Simulation summary

SrI₂ (strontium iodide) (Fm3̄m, #225) by DFT-PBEsol -> Voigt–Reuss–Hill shear modulus 8.13 GPa, Young's modulus (Voigt–Reuss–Hill average) 22.00 GPa, single-crystal elastic constant C11 53.14 GPa, single-crystal elastic constant C12 10.78 GPa, single-crystal elastic constant C44 3.73 GPa
Mg2ScGa3O8 (Cm) by MACE-MPA-0+D3(BJ) (machine-learned potential) -> Voigt–Reuss–Hill shear modulus 59.21 GPa, Young's modulus (Voigt–Reuss–Hill average) 158.3 GPa, Poisson's ratio (Hill) 0.337, vL (polycrystal) 7.217 km/s, aggregate shear-wave velocity VS 3.581 km/s, Debye temperature (elastic) 537.0 K
perovskite barium stannate by DFT (LDA) -> Voigt–Reuss–Hill shear modulus 105.0 GPa, Young's modulus (Voigt–Reuss–Hill average) 260.4 GPa, single-crystal elastic constant C11 308.6 GPa, single-crystal elastic constant C12 95.52 GPa, single-crystal elastic constant C44 104.0 GPa [experiment: shear modulus = 99.9 GPa (cubic, ceramic), Young's modulus = 244 GPa (powder, ultrasonic pulse-echo)]
C₄Ge₃Si₆Sn (R3m, #160) by MACE-MPA-0 (machine-learned potential) -> Voigt–Reuss–Hill shear modulus 17.60 GPa, Young's modulus (Voigt–Reuss–Hill average) 49.73 GPa, single-crystal elastic constant C11 197.8 GPa, single-crystal elastic constant C12 76.78 GPa, single-crystal elastic constant C13 69.39 GPa, single-crystal elastic constant C33 95.37 GPa
ordered AlP₀.₁₂₅As₀.₈₇₅ (Pm, #6) by GFN1-xTB (tight binding) -> Voigt–Reuss–Hill shear modulus 28.77 GPa, Young's modulus (Voigt–Reuss–Hill average) 75.66 GPa, Poisson's ratio (Hill) 0.315, empirically predicted hardness HV 4.344 GPa, vL (polycrystal) 5.364 km/s, aggregate shear-wave velocity VS 2.787 km/s
tin zirconium oxide (SnZr₂O₆) (C2, #5) by DFT-PBEsol -> Voigt–Reuss–Hill shear modulus 7.49 GPa, Young's modulus (Voigt–Reuss–Hill average) 13.73 GPa, Poisson's ratio (Hill) -0.083, vL (polycrystal) 2.120 km/s, aggregate shear-wave velocity VS 1.555 km/s
ordered Mg₀.₅Zn₀.₅Se (P3m1, #156) by MACE-MPA-0 (machine-learned potential) -> Voigt–Reuss–Hill shear modulus 20.58 GPa, Young's modulus (Voigt–Reuss–Hill average) 54.40 GPa, single-crystal elastic constant C11 80.19 GPa, single-crystal elastic constant C12 39.83 GPa, single-crystal elastic constant C13 31.14 GPa, single-crystal elastic constant C33 92.96 GPa
O₄SiTe (Cmmm, #65) by DFT-PBEsol -> Voigt–Reuss–Hill shear modulus 88.41 GPa, Young's modulus (Voigt–Reuss–Hill average) 232.1 GPa
zirconium titanium nitride (Zr₃Ti₄N₇) (R3m, #160) by MACE-MPA-0 (machine-learned potential) -> Voigt–Reuss–Hill shear modulus 137.8 GPa, Young's modulus (Voigt–Reuss–Hill average) 350.4 GPa, single-crystal elastic constant C11 426.8 GPa, single-crystal elastic constant C12 154.7 GPa, single-crystal elastic constant C13 178.0 GPa, single-crystal elastic constant C33 425.5 GPa
CuNi7C2 (P4/mmm) by PET-OMat-S (machine-learned potential) -> Voigt–Reuss–Hill shear modulus 64.75 GPa, Young's modulus (Voigt–Reuss–Hill average) 175.3 GPa, single-crystal elastic constant C11 296.4 GPa, single-crystal elastic constant C12 204.5 GPa, single-crystal elastic constant C13 114.3 GPa, single-crystal elastic constant C33 340.3 GPa
CdHgS2 (P-4m2) by PET-MAD-S 1.6 (machine-learned potential) -> Voigt–Reuss–Hill shear modulus 12.61 GPa, Young's modulus (Voigt–Reuss–Hill average) 35.22 GPa, single-crystal elastic constant C11 79.72 GPa, single-crystal elastic constant C12 39.35 GPa, single-crystal elastic constant C13 52.52 GPa, single-crystal elastic constant C33 64.12 GPa
InN (indium nitride) (F4̄3m, #216) by GFN1-xTB (tight binding) -> Voigt–Reuss–Hill shear modulus 30.69 GPa, Young's modulus (Voigt–Reuss–Hill average) 81.34 GPa, energy difference ΔE with respect to the wurtzite phase -9.39 meV/atom, Poisson's ratio (Hill) 0.325, empirically predicted hardness HV 4.634 GPa, vL (polycrystal) 4.392 km/s [experiment: InN (P63mc): nanoindentation hardness = 8.8 GPa (295 K, nanoindentation on the basal faces)]